DFT results

Sr₃CaTl₂N₂ (Amm2, orthorhombic)
functional: rev-vdW-DF2
atomic volume: 24.9 Å3/atom

TeO2 (P-421m)
functional: r²SCAN
atomic volume: 17.6 Å3/atom
expt.: TeO2 (P41212): volume 14.70 Å³/atom (diffraction)

PdGe (P2₁3, cubic)
functional: r²SCAN
atomic volume: 15.7 Å3/atom
expt.: PdGe (Pnma): volume 15.75 Å³/atom (diffraction)

Rb₂AgVS₄ (Fddd, orthorhombic)
functional: r2SCAN+rVV10
atomic volume: 27.4 Å3/atom
expt.: volume 28.16 Å³/atom (diffraction)

BaC₄O₄ (C2/m, monoclinic)
functional: r2SCAN+rVV10
atomic volume: 14.1 Å3/atom
expt.: BaC4O4 (I4/mcm): volume 13.94 Å³/atom (diffraction)

AlAsO₄ (I4₁md, tetragonal)
functional: GGA-PBE
atomic volume: 9.3 Å3/atom
expt.: AlAsO4 (P3121): volume 13.61 Å³/atom (173 K, diffraction)

LaAcF₆ (Fm3̄m, cubic)
functional: r²SCAN
atomic volume: 12.9 Å3/atom

Ti2SiP (P63/mmc)
functional: r²SCAN
atomic volume: 16.0 Å3/atom

CuGa₂Si₂As₅ (P1, triclinic)
functional: HSE
atomic volume: 21.5 Å3/atom

AsTeBr (C2/m, monoclinic)
functional: r2SCAN+rVV10
atomic volume: 28.6 Å3/atom

Cs₂MnVI₆ (Fm3̄m, cubic)
functional: r2SCAN+U
atomic volume: 39.6 Å3/atom

CsCuCdTe₂ (I4̄m2, tetragonal)
functional: r²SCAN
atomic volume: 32.5 Å3/atom